First-principles data

r2SCAN meta-GGA gives GaB4P4Sb in Imm2, #44 an a-axis lattice constant of 3.410 Å, a b-axis lattice constant of 3.413 Å, a lattice parameter c of 24.75 Å, a crystal density of 4.135 g/cm^3 and an average nearest-neighbor distance ⟨d_NN⟩ of 2.062 Å. DFT (PBEsol) predicts that MnAu4Mg3 in I4/mmm (+2.25% biaxial strain in the (001) plane) has an a-axis lattice constant of 4.661 Å, a lattice parameter c of 12.48 Å, a crystal density of 11.22 g/cm^3, an average nearest-neighbor distance ⟨d_NN⟩ of 2.788 Å, a d_min(Au–first shell) of 2.782 Å and a largest Au–ligand distance in the first coordination shell of 3.296 Å. r2SCAN+D3(BJ) predicts that 1T-niobium disulfide (under uniaxial strain of +1% in the [11-20] direction) has an a-axis lattice constant of 3.368 Å, a lattice parameter c of 5.856 Å, a crystal density of 4.506 g/cm^3, an average nearest-neighbor distance ⟨d_NN⟩ of 2.470 Å, a d_min(S–first shell) of 2.470 Å and a largest S–ligand distance in the first coordination shell of 2.475 Å. Measurements on NbS2 (P-3m1) find a = 3.42, c = 5.938 Å (film, 293 K, synchrotron powder XRD). Measurements on unstrained NbS2 (rhombohedral, R3m) find a density of 4.4 g/cm³ (298 K). r2SCAN meta-GGA gives AlGa5N6 in Pmm2, #25 an a-axis lattice constant of 3.170 Å, a b-axis lattice constant of 9.511 Å, a lattice parameter c of 4.482 Å, a crystal density of 5.648 g/cm^3 and an average nearest-neighbor distance ⟨d_NN⟩ of 1.928 Å. HSE06+D3 gives C4H12Br4CuN2 in C2/c, #15 an a-axis lattice constant of 11.14 Å, a b-axis lattice constant of 6.846 Å, a lattice parameter c of 15.79 Å, a crystal density of 2.735 g/cm^3, an average nearest-neighbor distance ⟨d_NN⟩ of 1.358 Å and a β angle of the conventional unit cell of 108.2 degrees. DFT (PBEsol) gives Mn2Fe3Pt3 in R3m (at 3 GPa) (remark: doubtful: the run may have ended in a false, metastable or unconverged electronic or spin state) an a-axis lattice constant of 2.697 Å, a lattice parameter c of 50.48 Å, a crystal density of 13.52 g/cm^3, an average nearest-neighbor distance ⟨d_NN⟩ of 2.582 Å, a d_min(Pt–first shell) of 2.632 Å and a largest Pt–ligand distance in the first coordination shell of 2.697 Å. r2SCAN meta-GGA predicts that Co5NiS8 in F-43m has an a-axis lattice constant of 9.276 Å, a crystal density of 5.075 g/cm^3 and an average nearest-neighbor distance ⟨d_NN⟩ of 2.166 Å. HSE06+D3 gives carbon dioxide (CO2) in R-3c, #167 (at a pressure of 2 GPa) an a-axis lattice constant of 9.537 Å, a lattice parameter c of 11.77 Å, a crystal density of 1.891 g/cm^3, an average nearest-neighbor distance ⟨d_NN⟩ of 1.161 Å, a d_min(C–first shell) of 1.161 Å and a largest C–ligand distance in the first coordination shell of 1.161 Å. Measurements on CO2 (solid, Pa-3) at ambient pressure find a density of 1.56 g/cm³ (solid).